- Si4Ge3C in No. 215, neutral C vacancy, 32-atom simulation cell, with respect to the elemental phases: PW91 (remark: doubtful: it includes the strain energy of another functional's geometry) ΔE_f -0.01 eV
- TaSiC2 in P3m1, P substituting for C (site 1 of 6), 1 in 24: r²SCAN+D3(BJ)-ATM substitution energy 0.49 eV
- rock-salt MnO: GGA-PBE (remark: not the ground state) unit-cell parameter a 4.447 Å, ρ 5.359 g/cm^3, average distance from each atom to its closest neighbor 2.223 Å, shortest interatomic distance 2.223 Å [experiment: a = 4.43 Å (NaCl type, 298 K, neutron diffraction), density = 5.365 g/cm³ (manganosite, periclase group)]
- CuPt-ordered GaAlAs2, (11-20) slab, thickness t = 8.0 Å: HSE06@PBE IP 5.52 eV
- IrNiGeSi in No. 25: r²SCAN+rVV10 D(E) averaged from about 0.2 eV below to about 0.2 eV above E_F 0.281 states/eV per atom, average Fermi velocity 5.697 10⁵ m/s
- LaSbOSe2 in No. 129: HSEsol (remark: doubtful: the step to a band edge, which was taken from another method's bands, may not hold here) theoretical minimum direct band gap 0.228 eV [experiment: band gap = 1.0 eV (powder, diffuse reflectance)]
- Cd2ZnS2Se in No. 156, (11-20) slab, thickness t = 4.1 Å: PET-MAD-S 1.6+D3(BJ) (machine-learned potential) specific surface energy 0.49 J m⁻²
- HfZr2SnS8 in No. 8, isolated sheet, 1L: PBE+D3(BJ) E_vac − E_CBM 5.56 eV
- Na3In2CoO6 in No. 12, (010) slab, thickness t = 4.7 Å: HSE06 hybrid DFT IP 5.38 eV
- Nb4S4Te3Se, isolated sheet: GGA-PBE (remark: doubtful: it includes the strain energy of another functional's geometry) mixing enthalpy ΔH_mix with respect to NbSSe and NbSTe in the same 2D structure -0.465 meV per atom
- Cu, neutral monovacancy, periodic cell with 27 atoms: r2SCAN meta-GGA mean radial shift ⟨Δr⟩ of the defect's first neighbours (negative if inward) -0.024 Å, largest host-atom relaxation distance 0.024 Å
- α-cristobalite SiO2 in P41212, (100) surface, 10.1 Å film: HSE06 hybrid DFT theoretical minimum direct band gap 3.925 eV [experiment: bulk SiO2 (P42/mnm): optical gap = 8.75 eV (single crystal, 290 K, optical absorption threshold)]
- CdHgSTe in No. 156, (11-20) slab, thickness t = 8.7 Å: GGA-PBE IP 5.47 eV
- RbOs2O6 in No. 141, Ru at the Os position, site fraction 1/8: GGA-PBEsol unit-cell parameter a 7.167 Å, c lattice constant 10.13 Å, average distance from the dopant site to its 6 nearest neighbors 1.921 Å, change in average atomic volume -0.354 %
- bcc Na: GGA-PBEsol D(E) averaged from about 0.4 eV below to about 0.4 eV above E_F 0.463 states/eV per atom, G_VRH 3.09 GPa, Young's modulus (Voigt–Reuss–Hill average) 8.26 GPa, stiffness matrix element C11 9.50 GPa, stiffness matrix element C12 7.78 GPa, stiffness matrix element C44 6.73 GPa [experiment: shear modulus = 2.53 GPa (bcc, 298 K), Young's modulus = 3.9 GPa (polycrystal, 295 K, nanoindentation), C11 = 7.4 GPa (bcc, 298 K), C12 = 6.33 GPa (single crystal, 298 K), C44 = 4.19 GPa (cubic, single crystal, 299 K)]
- HfMoN2 in No. 187, Zr at the Hf position, with 25% zirconium: DFT-LDA D(E) averaged from about 0.4 eV below to about 0.4 eV above E_F 0.299 states/eV per atom
- PdZrWS6 in Cm, sheet, 1 layer: PET-MAD-S 1.6 (machine-learned potential) (remark: doubtful: it includes the strain energy of another functional's geometry) E_form -0.89 eV atom⁻¹
- NaCl-type ScP, (110) slab, thickness t = 11.3 Å: GGA-PBE D(E) averaged from about 0.2 eV below to about 0.2 eV above E_F 0.235 states/eV per atom
- arsenopyrite-type RuSbS: MACE-MPA-0 (machine-learned potential) E_form -0.44 eV atom⁻¹
- Cd5HgS3Te2Se in No. 6: GGA-PBE average distance from Te to its 4 nearest neighbors 2.829 Å, average distance from Se to its 4 nearest neighbors 2.703 Å
- Re2Mo2S3Se2Te3 in No. 8: r²SCAN+D3(BJ)-ATM (remark: doubtful: it includes the strain energy of another functional's geometry) E_form -0.40 eV atom⁻¹
- Na4CuPdF8 in No. 2: HSE06 hybrid DFT (remark: doubtful) theoretical widest DOS gap near the Fermi level E_F 3.562 eV
- TiSnSe4, isolated sheet: GGA-PBEsol workfunction 5.77 eV
- C54 TiSi2 in No. 70, (001) slab, thickness t = 6.4 Å: GGA-PBEsol workfunction 3.83 eV [experiment: TiSi2 (Fddd): work function = 3.95 eV]